Computed values

Formula, Space group, Case, Functional, Remark, Result, experiment
CdSe, R-3m, with the lattice vectors of CdTe, r2SCAN+D3(BJ), -, orientationally averaged effective hole mass (harmonic average) 1.161 m0; single-crystal elastic constant C11 48.42 GPa; single-crystal elastic constant C12 17.34 GPa; single-crystal elastic constant C13 -2.57 GPa; single-crystal elastic constant C33 -0.74 GPa, unstrained CdSe (P63mc): hole mass 0.6 m_e (density-of-states)
FePTe4, C2/m, -, r2SCAN+rVV10, -, crystallographic density D_x 6.653 g/cm^3; mean nearest-neighbour distance 2.554 angstrom; lattice parameter a 12.23 angstrom; b 3.705 angstrom; c lattice constant 6.694 angstrom; β (conventional cell) 100.5 deg, -
Pb2Hg2SSe3, P3m1, -, PET-OMAD-S (machine-learned potential), without LO-TO splitting, ω_max(Γ) 187 cm⁻¹, -
Mn3Ge, Pm-3m, uniaxial [001] strain of -3%, r2SCAN, -, electronic DOS in a window of about ±0.2 eV centered on the Fermi energy 0.644 states/eV per atom; Fermi-surface average of v_F 2.480 10⁵ m/s; spin polarisation in the vicinity of the Fermi level -29.92 %; largest local spin magnetic moment μ_spin 3.045 Bohr magnetons, "unstrained Mn3Ge (hexagonal, breathing kagome, P63/mmc): ordered moment 2.2 μB (for Mn, 10 K, polarized neutron diffraction)"
ordered GeSe0.5Te0.5, -, two-dimensional (2D) nanosheet, vdW-DF-cx, doubtful, CBM depth below vacuum 3.61 eV, -
Al2ZnO4 spinel, Fd-3m, "+3% shear, axes [001] and [110]", GLLB-SC, -, calculated lowest direct bandgap 6.553 eV, -
CaScZn2Ge2, P-3m1, -, LDA, doubtful: it includes the strain energy of another functional's geometry, formation enthalpy -0.55 eV atom⁻¹, -
GaZnCu2Te4, Aem2, -, r2SCAN, -, crystallographic density D_x 5.940 g/cm^3; mean nearest-neighbour distance 2.563 angstrom; lattice parameter a 8.511 angstrom; b 8.425 angstrom; c lattice constant 12.05 angstrom, -
Ni3Mn2, R-3m, -3.6% isotropic strain within the (10-10) plane, r2SCAN, doubtful, electronic DOS in a window of about ±0.2 eV centered on the Fermi energy 1.201 states/eV per atom; largest local spin magnetic moment μ_spin 1.673 Bohr magnetons, -
MgHg2ZnTe4, Pmm2, -3% uniaxial strain along [001], r2SCAN, -, atomic volume 33.0 Å^3/atom, -
ZnMnZr2, P4/mmm, under 7.5 GPa pressure, r2SCAN+rVV10, -, electronic DOS in a window of about ±0.2 eV centered on the Fermi energy 0.689 states/eV per atom; Fermi-surface average of v_F 3.650 10⁵ m/s, -
coloradoite (HgTe), -, -2% isotropic strain within the (110) plane, LAK, -, energy relative to the unstrained structure 5.753 meV/atom; average in-plane stress (tensile positive) -1.218 GPa, -
rock-salt HgS, Fm-3m, -, PBEsol+D3(BJ), -, electronic DOS in a window of about ±0.2 eV centered on the Fermi energy 0.453 states/eV per atom; Fermi-surface average of v_F 6.177 10⁵ m/s, -
Ag2InBiI6, R3, on the lattice of K2InBiI6, mBEEF, -, orientationally averaged effective hole mass (harmonic average) 0.575 m0, -
Al3PtMn2, Pmmm, parallel spins, HISS, -, total magnetic moment per atom 1.28 μB per atom, -
C12H12Cl4CuN2, P-1, -, LDA, "doubtful: the run may have ended in a false, metastable or unconverged electronic or spin state", largest local spin magnetic moment μ_spin 0.000 Bohr magnetons, -